With DFT-PBEsol, we obtain for HfZr3O8 [P-42m] (-1% biaxial strain in the (110) plane) a length of lattice vector a of 5.056 angstrom, a lattice constant c of 5.113 angstrom, a mass density of 7.371 g/cm³, an average nearest-neighbor distance of 2.065 angstrom, a minimum distance from Hf to its nearest neighbors of 2.042 angstrom and a d_max from Hf to its first coordination shell of 2.055 angstrom.
With MS2, we obtain for BaCd2P2 [P-3m1] a computed band-gap energy of 0.99 eV. As measured, it has a band gap of 1.46 eV (powder, photoluminescence).
Calculations on MnHI [P6_3/mmc] with SevenNet-0 (machine-learned potential) yield an E_f of -0.09 eV/atom.
With PBE+D3(BJ), we obtain for TaWS2Se2 [P3m1] a mean atomic volume of 19.3 Å^3/atom.
Calculations on LiCuPbN2 [P-4m2] (at 12 GPa) with DFT-PBEsol (remark: doubtful) yield a N(E) within ~0.2 eV of E_F of 0.113 states/eV per atom.
Calculations on post-perovskite NaMgF3 (started as Cmcm) with PET-MAD-S 1.6 (machine-learned potential) yield a polycrystalline shear modulus in the Voigt-Reuss-Hill approximation of 38.42 GPa, an isotropic Young's modulus in the Voigt–Reuss–Hill (VRH) scheme of 97.97 GPa, an energy per atom referenced to the Pnma structure of 27.32 meV atom⁻¹, a Poisson's ratio (Hill) of 0.275, a longitudinal wave speed c_L in a polycrystal of 6.230 km s⁻¹ and a v_t (polycrystal) of 3.471 km s⁻¹. As measured, NaMgF3 (perovskite, Pnma) has a shear modulus of 46.7 GPa (298 K, Voigt-Reuss-Hill average).
With DFT (LDA), we obtain for CrFeBi2 [P-3m1] (remark: doubtful: the run may have ended in a false, metastable or unconverged electronic or spin state) a total magnetic moment per atom of 0.00 Bohr magnetons per atom.
With RPBE, we obtain for WMo2 [Fmmm] a N(E) within ~0.2 eV of E_F of 0.545 states/eV per atom and a mean Fermi velocity ⟨v_F⟩ of 7.560 10⁵ m/s.
Calculations on AlTaO4 [P-4m2] with DFT (r2SCAN) yield a hole effective mass (harmonic mean over directions) of 1.020 m0.
Calculations on C3Sn3N8 [P-6] (at 10 GPa) with DFT-PBE yield a mean atomic volume of 10.0 Å^3/atom.
Calculations on cubic Laves phase YAl2 with DFT-PBE yield a lowest Γ-point phonon frequency excluding acoustic modes (imaginary reported as negative) of 157.9 cm^-1.
With HSE06@PBE, we obtain for AlBP2 [R3m] a computed band-gap energy of 1.17 eV.